Simulation summary

Q: What does MS2 give for DyCuGe (space group P6₃mc)?
A: The a is 4.208 Å and the unit-cell edge length c is 7.078 Å.
Measurements on DyCuGe (P63mc) find a = 4.231, c = 7.179 Å (polycrystal, 300 K, powder XRD).

Task: estimate the BLYP result for Cs₂SnI₆ (space group Fm-3m).
Answer: a 12.567 Å
As measured, Cs2SnI6 (Fm-3m) has a = 11.628 Å (cubic vacancy-ordered perovskite, powder XRD).

Task: estimate the r²SCAN+rVV10 result for Tl₂Cu₂SnS₄ (space group Ibam).
Answer: V/N 22.4 Å³/atom
In experiments on it, the volume is 22.58 Å³/atom (175 K, diffraction).

Task: estimate the r²SCAN+D4 result for hcp Sc.
Answer: shear modulus of a randomly oriented polycrystal 37.7 GPa, tensile modulus (isotropic) 92.9 GPa, ν (polycrystalline) 0.233, elastic tensor component C11 111 GPa, elastic tensor component C12 44.2 GPa and elastic tensor component C13 21.5 GPa
When it is measured, the shear modulus is 29.4 GPa (α, hcp, 300 K), the Young's modulus is 75.2 GPa (α, hcp, 300 K), the Poisson's ratio is 0.279 (hcp, α, 298 K), the C11 is 99.3 GPa (single crystal), the C12 is 45.7 GPa (α, close-packed hexagonal, single crystal, 300 K) and the C13 is 29.4 GPa (single crystal).